rVV10 predicts that rhombohedral Bi2Sr3S4Te2 [R-3m, rhombohedral] has an atomic volume of 30.1 Å³ per atom.

PBEsol predicts that monoclinic Sn7S2Se2Te3 [C2/m, monoclinic] has a shortest bond length from Sn to its first coordination sphere of 2.859 Å and a largest Sn–ligand distance in the first coordination shell of 3.151 Å.

PBEsol predicts that tetragonal SnIn4Au3 [P4mm, tetragonal] (using the Cu3In4Sn cell parameters) (remark: doubtful) has an average DOS within approximately ±0.2 eV of the Fermi level of 0.357 states/eV per atom.

HSE06 gives tetragonal MgPb4S3Se2 [I4mm, tetragonal] (shear strain of +3% between the [100] and [001] directions) (remark: doubtful: the cells may differ in a second way, such as a distortion that only some of them made, so their differences needn't come from the stated change) a calculated E_gap of 1.11 eV.

PBEsol predicts that orthorhombic potassium metaaluminate [Pbca, orthorhombic] has a static dielectric constant of 8.2.

PBEsol gives monoclinic cadmium metasilicate a unit-cell edge length a of 6.974 Å, a unit cell dimension b of 7.281 Å, a c of 15.06 Å, a volumetric mass density of 4.930 g cm⁻³, a mean nearest-neighbour distance of 1.745 Å and an angle β between the conventional lattice vectors a and c of 95.00 degrees. Experiment gives CdSiO3 (P21/c) a = 6.946, b = 7.256, c = 15.07 Å (on the paper's own axes) and a density of 4.928 g/cm³.

PBEsol predicts that hexagonal CoHf6Se2 [P-62m, hexagonal] (+2.4% [1-100] uniaxial strain) has an average DOS within approximately ±0.2 eV of the Fermi level of 0.528 states/eV per atom, a strain energy of 5.117 meV per atom and a uniaxial stress σ (positive in tension) of 3.811 GPa.

MACE-MPA-0 (machine-learned potential) gives Zr2InSe4 [P2/m] an atomic volume of 28.6 Å³ per atom.